* boron nitride (BN) (F-43m): HISS calculated bandgap 6.69 eV; vs experimental value: band gap 6.27 eV (β, indirect)
* C2BiO3 (C2/m), -1.6% biaxial strain in the (100) plane: HSE06+D3 calculated bandgap 3.50 eV
* In2PbBr6 (R3): LDA orientationally averaged effective hole mass (harmonic average) 0.931 m0, polycrystalline shear modulus in the Voigt-Reuss-Hill approximation 5.27 GPa, modulus of elasticity (Hill average) 13.60 GPa, single-crystal elastic constant C11 19.68 GPa, single-crystal elastic constant C12 6.14 GPa
* KGdTe2 (R-3m): PBEsol a-axis length 4.462 Å, cell parameter along the c axis 24.27 Å, mass density 5.376 g/cm³, average nearest-neighbor distance ⟨dNN⟩ 3.188 Å, minimum first-shell distance around Te 3.092 Å, maximum first-shell bond length around tellurium 3.477 Å; vs experimental value: a = 4.497 Å (single crystal, single-crystal X-ray diffraction)
* Mg2CuGa3 (Pmm2): PBEsol mean atomic volume 16.8 Å^3/atom
* Zn3WN4 (I-42m), -1% biaxial strain in the (100) plane: PBEsol on HSE06 bands + spin-orbit coupling directionally averaged electron mobility at 300 K 71.12 cm²/Vs, average electron mobility μe parallel to the strain plane at 300 K 56.79 cm²/Vs, μe,⊥(300 K) along the strain-plane normal 99.80 cm²/Vs, μh (300 K, directional average) 49.47 cm²/Vs, 300 K average hole mobility in the plane of the applied strain 52.75 cm²/Vs, μh,⊥ (⊥ to strained plane, T = 300 K) 42.92 cm²/Vs
* iron monoaluminide (FeAl) (Imma): r2SCAN+SOC average DOS within approximately ±0.2 eV of the Fermi level 0.571 states/eV per atom, largest on-site spin moment 2.378 Bohr magnetons, magnitude of the largest atomic orbital magnetic moment 0.054 Bohr magnetons; vs experimental value: FeAl (Pm-3m): ordered moment 0 μB (for Fe)
* MgAuIn (F-43m): HISS (remark: without LO-TO splitting) highest phonon wavenumber at q = 0 (without LO–TO splitting) 206 1/cm